Calculated properties

Experiment gives unstrained ZnSe (F-43m) a volume of 22.55 Å³/atom (diffraction). We ran DFT-PBEsol on zinc selenide in #156 (+1% biaxial strain in the (0001) plane) and found that its atomic volume is 22.7 Å³ per atom.

When Nb₂LiNaO₄ in #187 (2 + 2 superlattice) is calculated with MGGAC, the average electron effective mass is 1.75 m_e.

When ZrTi3O2S2 in P3m1 is calculated with DFT-PBEsol, the atomic volume is 12.4 Å³ per atom.

In the lab, unstrained CaMg2N2 (trigonal P-3m1) shows a band gap of 3.2 eV (powder, 300 K, diffuse reflectance). We ran DD-RSH-CAM on calcium magnesium nitride in #164 (-0.75% uniaxial strain along [0001]) and found that its calculated E_gap is 3.61 eV.

When MgAgAsO4 in Cmcm is calculated with DFT-HSE06 (remark: without LO-TO splitting), the highest-frequency Γ mode without LO–TO splitting is 908 1/cm.

When Sr2AuCu in Fm-3m is calculated with DFT-PBEsol (remark: without LO-TO splitting), the highest-frequency Γ mode without LO–TO splitting is 134 1/cm.

We ran DFT (LDA) on Hg₅Se₄Te in #160 (+2.4% uniaxial strain along [0001]) and found that its strain energy is 2.684 meV/atom and its stress along the uniaxial loading direction (positive for tension) is 1.232 GPa.

We ran PBEsol+D3(BJ)-ATM on Cu₂MgSiSe₄ in #121 and found that its formation enthalpy is -0.47 eV per atom.

When AlLu₃ in #221 is calculated with DFT-r2SCAN, the C44 is 49.52 GPa, the Poisson's ratio (Voigt–Reuss–Hill average) is 0.203, the polycrystalline longitudinal sound velocity is 3.541 km/s, the aggregate shear-wave velocity VS is 2.160 km/s and the Debye temperature ΘD from the average sound velocity is 243.6 K.

We ran PET-OMat-S (machine-learned potential) on RhCuLaGe₂ in #119 and found that its B0 is 99 GPa.

Experiment gives GeTe (Fm-3m) at ambient pressure a volume of 26.81 Å³/atom (diffraction). When α-germanium telluride in #160 (at 1 GPa) is calculated with PET-MAD-S 1.6 (machine-learned potential), the atomic volume is 27.0 Å³ per atom.

We ran DFT-PBEsol on WTiVSi₆ in #3 (remark: without LO-TO splitting) and found that its highest-frequency Γ mode without LO–TO splitting is 438 1/cm.